Q: What does SevenNet-l3i5 (machine-learned potential) give for ZrNiSi (space group No. 74) (remark: without LO-TO splitting)?
A: The highest phonon wavenumber at q = 0 (without LO–TO splitting) is 418 cm⁻¹.

Task: estimate the DFT-PBEsol result for ZrV4Hf (space group No. 216) (remark: without LO-TO splitting).
Answer: highest phonon wavenumber at q = 0 (without LO–TO splitting) 261 cm⁻¹

Task: estimate the DFT-HSE06 result for Ga4NPAs2 (space group No. 111) (remark: without LO-TO splitting).
Answer: highest phonon wavenumber at q = 0 (without LO–TO splitting) 463 cm⁻¹

Q: What does SevenNet-0 (machine-learned potential) give for ScNb2Al4 (space group No. 139) (remark: without LO-TO splitting)?
A: The highest phonon wavenumber at q = 0 (without LO–TO splitting) is 336 cm⁻¹.

Task: estimate the DFT-HSE06 result for LuMoO4Br (space group No. 2) (remark: without LO-TO splitting).
Answer: highest phonon wavenumber at q = 0 (without LO–TO splitting) 990 cm⁻¹

Task: estimate the DFT-r2SCAN result for MoN (space group No. 194) ((10-10) plane strained biaxially by +2.4%, remaining dimensions unchanged) (remark: without LO-TO splitting).
Answer: highest phonon wavenumber at q = 0 (without LO–TO splitting) 541 cm⁻¹

Q: What does DFT-PBEsol give for CoIr3Sb4Te4 (space group No. 146) (remark: without LO-TO splitting)?
A: The highest phonon wavenumber at q = 0 (without LO–TO splitting) is 238 cm⁻¹.

Task: estimate the PET-MAD-S 1.6 (machine-learned potential) result for Pb2ZnSe2Te (space group P-3m1) (on the lattice of Pb2CdSe2Te) (remark: without LO-TO splitting).
Answer: highest phonon wavenumber at q = 0 (without LO–TO splitting) 148 cm⁻¹

Task: estimate the DFT-r2SCAN result for Rh3Ru (space group No. 221) (at the lattice parameters of Rh3Co) (remark: without LO-TO splitting).
Answer: highest phonon wavenumber at q = 0 (without LO–TO splitting) 234 cm⁻¹

Q: What does r2SCAN+D3(BJ) give for HfVSe3Te (space group No. 156) (remark: without LO-TO splitting)?
A: The highest phonon wavenumber at q = 0 (without LO–TO splitting) is 251 cm⁻¹.

Task: estimate the SevenNet-0 (machine-learned potential) result for Ba2CdTe2F2 (space group No. 115) (at the lattice parameters of Ba2ZnTe2F2) (remark: without LO-TO splitting).
Answer: highest phonon wavenumber at q = 0 (without LO–TO splitting) 251 cm⁻¹

Q: What does DFT-PBEsol give for Cd7Se2Te5 (space group No. 12) (remark: without LO-TO splitting)?
A: The highest phonon wavenumber at q = 0 (without LO–TO splitting) is 135 cm⁻¹.

Task: estimate the MACE-MPA-0 (machine-learned potential) result for PbGe9 (space group No. 119) (remark: without LO-TO splitting).
Answer: highest phonon wavenumber at q = 0 (without LO–TO splitting) 263 cm⁻¹

Q: What does DFT-r2SCAN give for LaPbSbO6 (space group No. 149) (remark: without LO-TO splitting)?
A: The highest phonon wavenumber at q = 0 (without LO–TO splitting) is 658 cm⁻¹.

Task: estimate the DFT-PBEsol result for BaAuZnIn (space group R3m) (remark: without LO-TO splitting).
Answer: highest phonon wavenumber at q = 0 (without LO–TO splitting) 166 cm⁻¹

Q: What does DFT-r2SCAN give for Nb2MoO8 (space group No. 1) (remark: without LO-TO splitting)?
A: The highest phonon wavenumber at q = 0 (without LO–TO splitting) is 958 cm⁻¹.

Q: What does DFT-r2SCAN give for A15 Cr3Si (biaxial ε_∥ = -3.6%, (001) plane) (remark: without LO-TO splitting)?
A: The highest phonon wavenumber at q = 0 (without LO–TO splitting) is 496 cm⁻¹.

Q: What does HISS give for NaLiS2 (space group No. 187) (remark: without LO-TO splitting)?
A: The highest phonon wavenumber at q = 0 (without LO–TO splitting) is 471 cm⁻¹.

Task: estimate the PET-OMat-S (machine-learned potential) result for Ce2N2Se (space group No. 164) (remark: without LO-TO splitting).
Answer: highest phonon wavenumber at q = 0 (without LO–TO splitting) 449 cm⁻¹

Task: estimate the PET-OMat-S+D3(BJ) (machine-learned potential) result for Rb2HfI6 (space group No. 148) (remark: without LO-TO splitting).
Answer: highest phonon wavenumber at q = 0 (without LO–TO splitting) 150 cm⁻¹

Q: What does rVV10 give for Pt2Se3Te (space group P3m1) (-2% uniaxial strain along [1-100]) (remark: without LO-TO splitting)?
A: The highest phonon wavenumber at q = 0 (without LO–TO splitting) is 203 cm⁻¹.

Task: estimate the DFT-PBEsol result for Pt3Cd2 (space group No. 164) (remark: without LO-TO splitting).
Answer: highest phonon wavenumber at q = 0 (without LO–TO splitting) 185 cm⁻¹

In experiments on MgS (Fm-3m), the highest zone-centre phonon is 240 cm⁻¹ (infrared spectroscopy).
Q: What does MACE-MPA-0 (machine-learned potential) give for zinc-blende MgS (remark: without LO-TO splitting)?
A: The highest phonon wavenumber at q = 0 (without LO–TO splitting) is 303 cm⁻¹.

Task: estimate the DFT-r2SCAN result for ScAg3As2O8 (space group No. 12) (uniaxially strained by +3% along [010]) (remark: without LO-TO splitting).
Answer: highest phonon wavenumber at q = 0 (without LO–TO splitting) 847 cm⁻¹